DFT-HSE06 gives a F_i^{0} center in Rb2LiAlH6 (space group P-3m1, trigonal) (60-atom simulation cell) a calculated largest E_g near the Fermi energy of 2.443 eV, a calculated HOMO-LUMO energy gap ΔE_HL of 1.006 eV, a M_tot per cell of 1 Bohr magnetons and a largest on-site spin moment of 0.082 Bohr magnetons.

DFT-HSE06 gives PbSnSTe (space group P1) (remark: doubtful: the cells may differ in a second way, such as a distortion that only some of them made, so their differences needn't come from the stated change) a calculated largest E_g near the Fermi energy of 0.817 eV and a calculated HOMO-LUMO energy gap ΔE_HL of 0.817 eV.

PBEsol0 gives a W_Al center (4-fold site) in theta-alumina (1 of 12 replaced) (remark: doubtful) a calculated largest E_g near the Fermi energy of 2.982 eV. In experiments on undoped Al2O3 (θ, C2/m), the band gap is 7.4 eV.

DFT-HSE06 predicts that a V_Ba^{0} center in Ba2SrB2O6 (space group C2/m, monoclinic) (33-atom simulation cell) has a calculated largest E_g near the Fermi energy of 4.999 eV, a calculated HOMO-LUMO energy gap ΔE_HL of 0.043 eV, a M_tot per cell of 2 Bohr magnetons and a largest on-site spin moment of 0.271 Bohr magnetons.

DSH gives a neutral Pt vacancy in Rb2PtH4 (space group P42/mnm) (56-atom cell) a calculated largest E_g near the Fermi energy of 4.972 eV and a calculated HOMO-LUMO energy gap ΔE_HL of 4.972 eV.

DFT-PBEsol gives C substituting for Ge in alpha-GeTe (space group R3m) (1 in 27) a calculated largest E_g near the Fermi energy of 0.328 eV and a calculated HOMO-LUMO energy gap ΔE_HL of 0.328 eV. In the lab, undoped GeTe (distorted rock salt, R3m) shows a band gap of 0.6 eV.

TPSSh gives LaHBr2 (space group P6_3/mmc, hexagonal) a calculated largest E_g near the Fermi energy of 4.719 eV and a calculated HOMO-LUMO energy gap ΔE_HL of 4.719 eV.

DFT-r2SCAN gives a Sn_In^{0} center in In2SnMoO8 (space group Cmmm, orthorhombic) (24-atom simulation cell) (remark: doubtful: a missing or small moment may come from starting with too little spin, or none) a calculated largest E_g near the Fermi energy of 1.372 eV.

DFT-HSE06 predicts that a neutral Zn-on-Li antisite in RbLiZnSe2 (space group I-4m2) (25-atom cell) has a calculated largest E_g near the Fermi energy of 2.831 eV and a calculated HOMO-LUMO energy gap ΔE_HL of 0.000 eV.

LC-ωPBE predicts that a V_Ga^{0} center (site 2 of 2) in BaGa2SiSe6 (space group P1, triclinic) (30-atom simulation cell) (remark: doubtful) has a calculated largest E_g near the Fermi energy of 6.039 eV. In the lab, undoped BaGa2SiSe6 (trigonal, R3) shows a band gap of 2.88 eV.

HISS predicts that SrB2S4 (space group Cc, monoclinic) has a calculated largest E_g near the Fermi energy of 4.096 eV and a calculated HOMO-LUMO energy gap ΔE_HL of 4.096 eV.

DFT-HSE06 gives ZnSnPAs (space group I2_12_12_1, orthorhombic) (remark: doubtful) a calculated largest E_g near the Fermi energy of 1.136 eV and a calculated HOMO-LUMO energy gap ΔE_HL of 1.136 eV.

DFT-r2SCAN predicts that K2NiF4-type Ba2ZrO4 has a calculated largest E_g near the Fermi energy of 3.619 eV and a calculated HOMO-LUMO energy gap ΔE_HL of 3.619 eV.

DFT-PBEsol predicts that a Br_Te center in Mg2Cd2Se3Te (space group R3m, rhombohedral) (1 of 4 replaced) has a calculated largest E_g near the Fermi energy of 0.895 eV and a calculated HOMO-LUMO energy gap ΔE_HL of 0.000 eV.

DD-r2SCANH gives a Zr_La center in LaCoH6 (space group R-3m, rhombohedral) (1 of 4 replaced) a calculated largest E_g near the Fermi energy of 1.804 eV and a calculated HOMO-LUMO energy gap ΔE_HL of 0.000 eV.

HISS gives BeZn4S5 (space group R3m, rhombohedral) a calculated largest E_g near the Fermi energy of 4.285 eV and a calculated HOMO-LUMO energy gap ΔE_HL of 4.285 eV.

HSEsol predicts that N substituting for O (site 4 of 4) in BaPbHf2O6 (space group Pmm2) (16.7% N) has a calculated largest E_g near the Fermi energy of 1.122 eV, a calculated HOMO-LUMO energy gap ΔE_HL of 0.000 eV, a M_tot per cell of 1 Bohr magnetons and a largest on-site spin moment of 0.576 Bohr magnetons.

DFT-PBEsol predicts that a neutral Na vacancy (16-fold site) in Na6CoSe4 (space group P63mc) (44-atom cell) has a calculated largest E_g near the Fermi energy of 0.342 eV and a calculated HOMO-LUMO energy gap ΔE_HL of 0.000 eV.

DFT-PBEsol predicts that a neutral Zn vacancy (site 1 of 2) in Mg2HgZn2Se5 (space group Cm) (30-atom cell) has a calculated largest E_g near the Fermi energy of 0.770 eV and a calculated HOMO-LUMO energy gap ΔE_HL of 0.000 eV.

DFT-PBEsol gives monoclinic Gd2O3 (space group C2/m) a calculated largest E_g near the Fermi energy of 2.860 eV and a calculated HOMO-LUMO energy gap ΔE_HL of 2.860 eV. In experiments on Gd2O3 (C2/m), the optical gap is 5.1 eV (roughly, at an unstated temperature, by electron energy-loss spectroscopy, on a thinned polycrystal).

DFT-PBEsol predicts that an As_P center in Zn4P6N12O (space group I-43m, cubic) (1 of 12 replaced) has a calculated largest E_g near the Fermi energy of 2.979 eV and a calculated HOMO-LUMO energy gap ΔE_HL of 2.979 eV.

HISS gives a V_O^{0} center (4-fold site) in BaNiSe2O8 (space group R-3, rhombohedral) (36-atom simulation cell) a calculated largest E_g near the Fermi energy of 5.241 eV, a calculated HOMO-LUMO energy gap ΔE_HL of 5.241 eV, a M_tot per cell of 6 Bohr magnetons and a largest on-site spin moment of 1.802 Bohr magnetons.

DFT-r2SCAN gives Sb substituting for Te (site 2 of 3) in Mg3Cd2ZnTe6 (space group P-4m2) (1 in 24) (remark: doubtful) a calculated largest E_g near the Fermi energy of 1.467 eV.

DFT-HSE06 predicts that a S_Br center (2-fold site) in cesium tribromide (CsBr3) (space group R-3m, rhombohedral) (1 of 24 replaced) (remark: doubtful) has a calculated largest E_g near the Fermi energy of 1.488 eV and a calculated HOMO-LUMO energy gap ΔE_HL of 1.488 eV.

DFT-HSE06 predicts that a Cl_S center (next to 4 Zn) in Mg2Zn3S4Se (space group I-4m2, tetragonal) (1 of 12 replaced) has a calculated largest E_g near the Fermi energy of 3.007 eV and a calculated HOMO-LUMO energy gap ΔE_HL of 0.000 eV.

DFT-HSE06 gives Cs2CaCd2O4 (space group C2/m, monoclinic) a calculated largest E_g near the Fermi energy of 2.738 eV and a calculated HOMO-LUMO energy gap ΔE_HL of 2.738 eV.

DFT-HSE06 gives Ag2CdSnS2Se2 (space group Fmm2) a calculated largest E_g near the Fermi energy of 0.962 eV and a calculated HOMO-LUMO energy gap ΔE_HL of 0.962 eV.

HISS predicts that an Au_Ag center in AgInPtO4 (space group Imma, orthorhombic) (1 of 4 replaced) has a calculated largest E_g near the Fermi energy of 2.752 eV and a calculated HOMO-LUMO energy gap ΔE_HL of 2.752 eV.

DFT-PBEsol gives a C_O center (site 1 of 2) in trirutile-type magnesium tantalate (1 of 24 replaced) (remark: doubtful) a calculated largest E_g near the Fermi energy of 0.940 eV. As measured, undoped MgTa2O6 (P42/mnm) has a band gap of 4.28 eV (absorption edge in optical transmission).

r2SCAN+rVV10 gives a S_Te center (next to 3 Sc) in SrSc2Te4 (space group P2_1/m, monoclinic) (1 of 16 replaced) a calculated largest E_g near the Fermi energy of 0.446 eV and a calculated HOMO-LUMO energy gap ΔE_HL of 0.446 eV.

TM gives Cs2Mn3Se4 (space group Ibam) (remark: not the ground state) a calculated largest E_g near the Fermi energy of 0.703 eV and a calculated HOMO-LUMO energy gap ΔE_HL of 0.703 eV.

DFT-HSE06 gives a Cd_Ga center in ordered Ga0.4Al0.6N (space group Imm2, orthorhombic) (1 of 10 replaced) (remark: doubtful: the cell isn't fully relaxed) a calculated largest E_g near the Fermi energy of 3.057 eV, a calculated HOMO-LUMO energy gap ΔE_HL of 0.775 eV, a M_tot per cell of 1 Bohr magnetons and a largest on-site spin moment of 0.353 Bohr magnetons. In the lab, Ga0.4Al0.6N (alloy, P63mc) shows a band gap of 5.0 eV (film, 10 K, band-edge photoluminescence peak).